We ran r2SCAN on Ca2Ir3O8 (R-3m) (no spin) and found that its volume is 13.0 Å³ per atom. We ran r2SCAN on Fe5Ir4 (I4/mmm) and found that its volume is 13.2 Å³ per atom. When LuScN2 (R-3m) is calculated with HSE06, the volume is 12.4 Å³ per atom. When SrAl(BO3)F2 (P-62c) is calculated with r2SCAN, the volume is 11.0 Å³ per atom. When HoCu2Ge2 (I4/mmm) is calculated with r²SCAN+rVV10, the volume is 16.3 Å³ per atom. We ran r²SCAN+rVV10 on SrMg2P2 (P-3m1) and found that its volume is 23.0 Å³ per atom. We ran r²SCAN+rVV10 on sulvanite Cu3NbTe4 (P-43m) and found that its volume is 25.8 Å³ per atom. We ran r2SCAN on Sc3TaN4 (P2/c) and found that its volume is 11.0 Å³ per atom. We ran r²SCAN+rVV10 on Nb2O2(SO4)3 (Pna21) and found that its volume is 13.2 Å³ per atom. Experiment gives it a volume of 13.31 Å³/atom (153 K, diffraction). When beta-HgB4O7 is calculated with HSE06, the volume is 8.2 Å³ per atom. When Pb3Zn3V2TeO14 (P321) is calculated with r²SCAN+rVV10, the volume is 14.3 Å³ per atom. In the lab, it shows a volume of 14.47 Å³/atom (293 K, diffraction). We ran r2SCAN on PtGa (P213) and found that its volume is 14.9 Å³ per atom.